{"compound": "3C-gallium(III) phosphide", "method": "PBEsol+D3", "V/N [Å^3/atom]": 20.3, "observed": "volume 20.24 Å³/atom (diffraction)"}
{"compound": "SnSi2Ge3", "space_group": "No. 156", "method": "DFT-PBEsol", "V/N [Å^3/atom]": 23.7}
{"compound": "t-hafnium dioxide", "method": "DFT (LDA)", "V/N [Å^3/atom]": 10.6, "observed": "HfO2 (P21/c): volume 11.53 Å³/atom (diffraction)"}
{"compound": "CdHg2Te3", "space_group": "No. 156", "method": "DFT (r2SCAN)", "V/N [Å^3/atom]": 35.5}
{"compound": "SnGeSi6O16", "space_group": "No. 12", "method": "DFT (LDA)", "V/N [Å^3/atom]": 8.4}
{"compound": "L12 Au3Cu", "method": "CHGNet 0.3.0 (machine-learned potential)", "V/N [Å^3/atom]": 16.6, "observed": "volume 15.58 Å³/atom (diffraction)"}
{"compound": "perovskite BaZrS3", "space_group": "Pnma", "method": "PET-OMat-S (machine-learned potential)", "V/N [Å^3/atom]": 25.4}
{"compound": "PtNiGeSi", "space_group": "No. 26", "method": "DFT-PBEsol", "V/N [Å^3/atom]": 14.0}
{"compound": "In4AlGaN6", "space_group": "No. 8", "method": "PET-OMat-S (machine-learned potential)", "V/N [Å^3/atom]": 14.3}
{"compound": "NaCuCo2O4", "space_group": "No. 2", "method": "DFT (r2SCAN)", "V/N [Å^3/atom]": 9.1}
{"compound": "silicon dioxide", "space_group": "No. 82", "method": "DFT-PBE", "V/N [Å^3/atom]": 16.5, "observed": "SiO2 (P3221): volume 12.54 Å³/atom (diffraction)"}
{"compound": "Ti3Sn", "space_group": "Cmcm", "method": "MACE-MPA-0 (machine-learned potential)", "V/N [Å^3/atom]": 17.9}
{"compound": "HfZr2N4", "space_group": "No. 74", "method": "DFT-PBEsol", "V/N [Å^3/atom]": 13.2}
{"compound": "In2AlP2Sb", "space_group": "No. 164", "method": "PET-MAD-S 1.6 (machine-learned potential)", "V/N [Å^3/atom]": 21.4}
{"compound": "NaMoSO", "space_group": "R3m", "method": "DFT-PBEsol", "V/N [Å^3/atom]": 13.4}
{"compound": "TiTaCoAl3", "space_group": "No. 38", "method": "DFT-PBEsol", "V/N [Å^3/atom]": 14.6}
{"compound": "TiGeSi", "space_group": "F222", "method": "SevenNet-0 (machine-learned potential)", "V/N [Å^3/atom]": 15.2}
{"compound": "GePbSi2C3Sn", "space_group": "No. 6", "method": "DFT (r2SCAN)", "V/N [Å^3/atom]": 16.0}
{"compound": "zincblende aluminum antimonide", "method": "PET-MAD-S 1.6+D3(BJ) (machine-learned potential)", "V/N [Å^3/atom]": 29.1, "observed": "volume 28.86 Å³/atom (diffraction)"}
{"compound": "Ti8Mn4Be3Os", "space_group": "No. 221", "method": "PET-OMat-S (machine-learned potential)", "V/N [Å^3/atom]": 13.3}
{"compound": "SnGe2O6", "space_group": "No. 15", "method": "DFT-PBEsol", "V/N [Å^3/atom]": 13.4}
{"compound": "MgCdHg3ZnTe6", "space_group": "No. 1", "method": "SevenNet-l3i5 (machine-learned potential)", "V/N [Å^3/atom]": 35.3}
{"compound": "LaB2C2", "space_group": "No. 127", "method": "PET-MAD-S 1.6 (machine-learned potential)", "V/N [Å^3/atom]": 11.6, "observed": "volume 11.55 Å³/atom (diffraction)"}
{"compound": "MgCdGe2O6", "space_group": "R3", "method": "SevenNet-0+D3(BJ) (machine-learned potential)", "V/N [Å^3/atom]": 10.7}
{"compound": "HgIn2Te4", "space_group": "No. 5", "method": "DFT-PBEsol", "V/N [Å^3/atom]": 34.2, "observed": "HgIn2Te4 (I-4): volume 33.81 Å³/atom (diffraction)"}
{"compound": "SnSi2O6", "space_group": "C2", "method": "DFT-PBEsol", "V/N [Å^3/atom]": 14.2}
{"compound": "Tc", "space_group": "Fm-3m", "method": "MACE-MPA-0 (machine-learned potential)", "V/N [Å^3/atom]": 14.7, "observed": "Tc (P63/mmc): volume 14.30 Å³/atom (diffraction)"}
{"compound": "barium metal-I", "method": "DFT-PBEsol", "V/N [Å^3/atom]": 58.1, "observed": "volume 62.50 Å³/atom (5 K, diffraction)"}
{"compound": "aluminium tantalate", "space_group": "No. 12", "method": "DFT (r2SCAN)", "V/N [Å^3/atom]": 11.8, "observed": "volume 11.73 Å³/atom (diffraction)"}
{"compound": "NbW3", "space_group": "P4/mmm", "method": "MACE-MPA-0 (machine-learned potential)", "V/N [Å^3/atom]": 16.5}
{"compound": "SrSn2Pb", "space_group": "No. 123", "method": "WC", "V/N [Å^3/atom]": 29.1}
{"compound": "ZrN", "space_group": "P63/mmc", "method": "DFT-PBEsol", "V/N [Å^3/atom]": 12.3, "observed": "ZrN (Fm-3m): volume 11.99 Å³/atom (diffraction)"}